DFT results

Q: What does DFT (PBEsol) give for TaRhCo2 (space group P4/mmm)?
A: The Debye temperature from elastic constants is 482.6 K.

Experiment gives KCl (Fm-3m) at ambient pressure a highest zone-centre phonon of 145.4 cm⁻¹.
Task: estimate the DFT (PBEsol) result for rock-salt KCl (space group Fm-3m) (at p = 8 GPa) (remark: without LO-TO splitting).
Answer: top zone-centre optical mode 229 cm⁻¹

Experiment gives In0.5Ga0.5P (alloy, F-43m) a highest zone-centre phonon of 372 cm⁻¹ (infrared transmission).
Task: estimate the DFT (PBEsol) result for CuAu-type In<sub>0.5</sub>Ga<sub>0.5</sub>P (remark: without LO-TO splitting).
Answer: top zone-centre optical mode 337 cm⁻¹

Task: estimate the DFT (PBEsol) result for RuZr<sub>3</sub>N<sub>4</sub> (space group I4/mmm).
Answer: elastic stiffness constant C<sub>33</sub> 627.2 GPa, elastic stiffness constant C<sub>44</sub> 77.03 GPa, VRH Poisson's ratio 0.318, v<sub>L</sub> (polycrystal) 7.353 km/s, transverse acoustic velocity v<sub>T</sub> in polycrystalline form 3.799 km/s and Debye temperature from elastic constants 563.9 K

Task: estimate the DFT (PBEsol) result for Sr<sub>3</sub>PbTe<sub>4</sub> (space group Pm-3m).
Answer: average electron effective mass 0.14 m₀

Task: estimate the DFT (PBE) result for NiCu<sub>2</sub>Al (space group P2/m).
Answer: ΔH<sub>f</sub> -0.24 eV atom⁻¹

Task: estimate the DFT (PBEsol) result for CsCl-type CaTl (space group Pm-3m).
Answer: elastic stiffness constant C<sub>44</sub> 31.86 GPa, VRH Poisson's ratio 0.272, v<sub>L</sub> (polycrystal) 2.941 km/s, transverse acoustic velocity v<sub>T</sub> in polycrystalline form 1.647 km/s and Debye temperature from elastic constants 179.8 K

Q: What does PET-OMAD-S (machine-learned potential) give for GaBPSb (space group P3m1) (+3% equibiaxial strain in (0001))?
A: The strain energy E<sub>s</sub> is 21.62 meV atom⁻¹ and the average in-plane normal stress (+ tensile, − compressive) is 5.828 GPa.

In experiments on SrF2 (Fm-3m), the shear modulus is 34.6 GPa (fluorite, single crystal), the Young's modulus is 90 GPa (cubic, polycrystal, 293 K, isotropic average from single-crystal data), the C11 is 124 GPa (single crystal), the C12 is 44.6 GPa (at room temperature, on a single crystal) and the C44 is 32.91 GPa (fluorite, single crystal, 77 K, ultrasonic).
Task: estimate the r²SCAN+rVV10 result for cubic SrF2 (space group Fm-3m).
Answer: arithmetic mean of the Voigt and Reuss shear moduli 35.65 GPa, E<sub>VRH</sub> 92.83 GPa, elastic stiffness constant C<sub>11</sub> 130.6 GPa, elastic stiffness constant C<sub>12</sub> 51.89 GPa and elastic stiffness constant C<sub>44</sub> 33.39 GPa

Q: What does PET-OMAD-S (machine-learned potential) give for A15 Mo3Si (space group Pm-3n)?
A: The bulk modulus B is 248 GPa.

Q: What does DFT (PBEsol) give for ZnHgSeTe (space group R3m)?
A: The elastic stiffness constant C<sub>44</sub> is 16.39 GPa, the VRH Poisson's ratio is 0.342, the v<sub>L</sub> (polycrystal) is 3.206 km/s, the transverse acoustic velocity v<sub>T</sub> in polycrystalline form is 1.570 km/s and the Debye temperature from elastic constants is 172.2 K.

In the lab, Ag (cubic close-packed, Fm-3m) at ambient pressure shows a density of 10.5 g/cm³. In the lab, Ag (fcc, Fm-3m) at ambient pressure shows a = 4.09 Å (300 K, derived from recommended density).
Q: What does DFT (PBEsol) give for fcc Ag (at p = 3 GPa)?
A: The lattice constant a is 4.023 Å, the ρ is 11.01 g/cm^3, the mean nearest-neighbour distance is 2.845 Å, the shortest Ag–neighbor distance in the first coordination shell is 2.845 Å, the distance from silver to the furthest atom in its first coordination sphere is 2.845 Å and the volumetric strain is -2.329 %.

Task: estimate the DFT (PBEsol) result for ZrPtGe (space group F-43m) (at p = 12 GPa).
Answer: lowest zone-centre optic mode frequency (negative when imaginary) 201.4 cm⁻¹, lattice thermal conductivity (κ<sub>xx</sub> + κ<sub>yy</sub> + κ<sub>zz</sub>)/3 at 300 K 24.25 W/(m·K) and direction-averaged lattice contribution to the thermal conductivity at 300 K with every element isotopically pure 25.24 W/(m·K)

Measurements on unstrained AlAs (F-43m) find a volume of 22.67 Å³/atom (diffraction).
Task: estimate the LAK result for zinc-blende AlAs (uniaxially strained by +1.5% along [001]).
Answer: V/N 23.7 Å^3/atom

Task: estimate the PET-MAD-S 1.6 (machine-learned potential) result for HfSiC<sub>2</sub> (space group P-4m2) (+1% equibiaxial strain in (001)).
Answer: strain energy E<sub>s</sub> 1.492 meV atom⁻¹ and average in-plane normal stress (+ tensile, − compressive) 1.846 GPa

Q: What does DFT (PBEsol) give for RuCuAl2 (space group P4/mmm)?
A: The V/N is 13.1 Å^3/atom.

Task: estimate the DFT (PBEsol) result for half-Heusler LuNiSb (remark: without LO-TO splitting).
Answer: top zone-centre optical mode 196 cm⁻¹

In experiments on LiAlSi (F-43m), the volume is 17.38 Å³/atom (diffraction).
Task: estimate the r2SCAN meta-GGA result for LiAlSi (space group F-43m).
Answer: V/N 17.3 Å^3/atom

Q: What does r2SCAN meta-GGA give for LaCo2B2 (space group I4/mmm) (+2% uniaxial strain along [001])?
A: The mean density of states in a window of roughly ±0.2 eV centred on E<sub>F</sub> is 0.419 states/eV per atom, the directionally averaged bare plasma frequency is 3.830 eV, the in-plane Drude plasma frequency is 3.640 eV, the ω<sub>p</sub> ∥ c is 4.185 eV, the ρ × λ (directional average) is 14.45 10⁻¹⁶ Ω m² and the resistivity–mean free path product in the basal plane is 15.78 10⁻¹⁶ Ω m².

Task: estimate the DFT (PBEsol) result for ScGaAl<sub>2</sub>N<sub>4</sub> (space group P4mm) (remark: doubtful).
Answer: static dielectric constant κ 44.0

In the lab, NbC (Fm-3m) at ambient pressure shows a zone-centre TO phonon of 17 THz (zone-centre optical mode, TO and LO not distinguished).
Q: What does PET-OMAD-S (machine-learned potential) give for rock-salt NbC (space group Fm-3m) (at p = 2 GPa) (remark: without LO-TO splitting)?
A: The top zone-centre optical mode is 525 cm⁻¹.

Experimentally, TiN (Fm-3m) at ambient pressure has a volume of 9.51 Å³/atom (diffraction).
Q: What does DFT (PBEsol) give for rock-salt TiN (space group Fm-3m) (at 7.5 GPa)?
A: The V/N is 9.1 Å^3/atom.

Experiment gives GaP (F-43m) a hole mass of 0.6 m_e (single value), a shear modulus of 55.3 GPa (isotropic average of measured elastic constants), a Young's modulus of 140 GPa, a C11 of 141.2 GPa (cubic ZnS structure) and a C12 of 62.03 GPa.
Q: What does DFT (PBEsol) give for zinc-blende GaP (space group F-43m)?
A: The reciprocal of the direction-averaged inverse hole effective mass is 0.205 m₀, the arithmetic mean of the Voigt and Reuss shear moduli is 52.70 GPa, the E<sub>VRH</sub> is 130.9 GPa, the elastic stiffness constant C<sub>11</sub> is 134.1 GPa and the elastic stiffness constant C<sub>12</sub> is 59.89 GPa.

In the lab, CdSe (F-43m) shows a zone-centre TO phonon of 169 cm⁻¹ (zincblende, 300 K).
Task: estimate the DFT (PBEsol) result for zinc-blende CdSe (space group F-43m) (remark: without LO-TO splitting).
Answer: top zone-centre optical mode 167 cm⁻¹